Th3Pd5 (P-62m): theory against experiment

### Volume
| source | value | notes |
|---|---|---|
| r²SCAN | 21.88 Å³/atom | calculated |
| r²SCAN+rVV10 | 21.58 Å³/atom | calculated |
| measured | 21.57 Å³/atom | diffraction |